{"compound": "B2 CsBr", "method": "optB88-vdW", "cell parameter a [angstrom]": 4.279, "lab value": "a = 4.29 Å (cubic CsCl type, quoted experimental value)"}
{"compound": "cubic ZrW2O8", "space_group": "P2_13", "method": "r²SCAN0", "rigidity modulus μ of the isotropic aggregate [GPa]": 34.9, "orientation-averaged Young's modulus [GPa]": 94.4, "ν (polycrystalline)": 0.352, "second-order elastic constant C11 [GPa]": 166, "second-order elastic constant C12 [GPa]": 76.6, "second-order elastic constant C13 [GPa]": 76.6, "lab value": "C11 = 161.8 GPa (0 K, resonant ultrasound), C12 = 75.5 GPa (0 K, resonant ultrasound)"}
{"compound": "α-VIr", "space_group": "Cmmm", "method": "revPBE", "net magnetic moment μ [μB/atom]": 0.00}
{"compound": "KF", "space_group": "Fm-3m", "system": "geometry optimized with r2SCAN", "method": "DFT-HSE06", "remark": "on the structure from r²SCAN", "ε_∞": 1.89, "lab value": "electronic permittivity = 1.85"}
{"compound": "bismuthinite (Bi2S3)", "space_group": "Pnma", "method": "rev-vdW-DF2", "E_form [eV atom⁻¹]": -0.42, "lab value": "formation enthalpy = -143.1 kJ/mol, or -0.2966 eV/atom (bismuthinite)"}
{"compound": "monoclinic GeP", "system": "after r2SCAN+rVV10 structural relaxation", "method": "PBEsol-1/2", "theoretical bandgap [eV]": 0.84, "lab value": "band gap = 0.9 eV"}
{"compound": "Ca2CuO3", "space_group": "Immm", "method": "HSEsol", "cell parameter a [angstrom]": 3.216, "b [angstrom]": 3.738, "c-axis length [angstrom]": 12.078, "lab value": "a = 3.259, b = 3.779, c = 12.239 Å (diffraction, on the paper's own axes)"}
{"compound": "marcasite-type FeSe2", "space_group": "Pnnm", "method": "PBE+U", "longitudinal sound velocity [km s⁻¹]": 4.10, "transverse sound velocity [km s⁻¹]": 2.27, "Debye temperature [K]": 266, "lab value": "Debye temperature = 366 K (calorimetric, near 0 K, from T^3 law)"}
{"compound": "orthorhombic YFeO3", "method": "vdW-DF3-opt2", "remark": "in its own antiferromagnetic order", "net magnetic moment μ [μB/atom]": 0.00}
{"compound": "alpha-SnS", "space_group": "Pnma", "method": "PBE0", "cell parameter a [angstrom]": 11.392, "b [angstrom]": 3.975, "c-axis length [angstrom]": 4.466, "lab value": "a = 11.188, b = 3.977, c = 4.318 Å (295 K, powder XRD, on the paper's own axes)"}
{"compound": "chalcopyrite CdSnP2", "method": "DFT-r2SCAN", "remark": "of the electrons alone, at long wavelengths", "index of refraction": 3.28, "birefringence magnitude": 0.0502, "lab value": "refractive index = 3.1 (chalcopyrite, at 1600 nm)"}
{"compound": "CaTaO2N", "space_group": "Pmc2_1", "method": "B3LYP", "atomic volume [Å3/atom]": 12.6}
{"compound": "sillenite-type Bi12GeO20", "system": "geometry optimized with r2SCAN", "method": "PBE0", "theoretical minimum direct band gap [eV]": 4.67}
{"compound": "MnSiO3", "space_group": "P2_1/c", "method": "PBE+U", "E_form [eV atom⁻¹]": -2.71, "lab value": "MnSiO3 (P-1): formation enthalpy = -315.7 kcal/mol, or -2.738 eV/atom (298 K, crystalline)"}
{"compound": "delta-NaAsSe2", "method": "AM05", "cell parameter a [angstrom]": 5.825, "b [angstrom]": 24.872, "c-axis length [angstrom]": 12.025, "lab value": "a = 5.83, b = 24.27, c = 11.82 Å (diffraction, on the paper's own axes)"}
{"compound": "A15 Nb3Ir", "method": "vdW-DF2", "cell parameter a [angstrom]": 5.274, "lab value": "a = 5.134 Å (diffraction)"}
{"compound": "Mg3Al2Si3O12", "space_group": "Ia-3d", "method": "r²SCANh", "E_form [eV atom⁻¹]": -3.14, "lab value": "formation enthalpy = -6285 kJ/mol (pyrope, 298.15 K)"}
{"compound": "Sr2Co2O5", "space_group": "Ima2", "method": "r²SCANh", "remark": "in its own antiferromagnetic order", "net magnetic moment μ [μB/atom]": 0.00}
{"compound": "RhAs3", "space_group": "Im-3", "method": "PBE+D3", "second-order elastic constant C33 [GPa]": 239, "second-order elastic constant C44 [GPa]": 72.6, "second-order elastic constant C66 [GPa]": 72.6}
{"compound": "K2AgIn3Se6", "space_group": "C2/c", "system": "after r2SCAN+rVV10 structural relaxation", "method": "CAM-B3LYP", "theoretical minimum direct band gap [eV]": 4.61}
{"compound": "EuB6", "space_group": "Pm-3m", "method": "B3LYP", "rigidity modulus μ of the isotropic aggregate [GPa]": 115, "orientation-averaged Young's modulus [GPa]": 274, "ν (polycrystalline)": 0.195, "second-order elastic constant C11 [GPa]": 427, "second-order elastic constant C12 [GPa]": 10.8, "second-order elastic constant C13 [GPa]": 10.8, "lab value": "C11 = 415 GPa (single crystal, 200 K, ultrasonic), C12 = 42 GPa (single crystal, 200 K, ultrasonic)"}
{"compound": "orthorhombic PdSe2", "space_group": "Pbca", "method": "r²SCANh", "theoretical minimum direct band gap [eV]": 1.57}
{"compound": "2H-WSe2", "system": "after r2SCAN+rVV10 structural relaxation", "method": "CAM-B3LYP", "theoretical minimum direct band gap [eV]": 4.19, "lab value": "smallest direct gap = 1.69 eV (as the energy of the A exciton, extrapolated to 0 K, by reflectance contrast spectroscopy, on a flake 20 nm thick)"}
{"compound": "spinel ZnSc2S4", "method": "HSE06+D3", "cell parameter a [angstrom]": 10.377, "lab value": "a = 10.483 Å (spinel)"}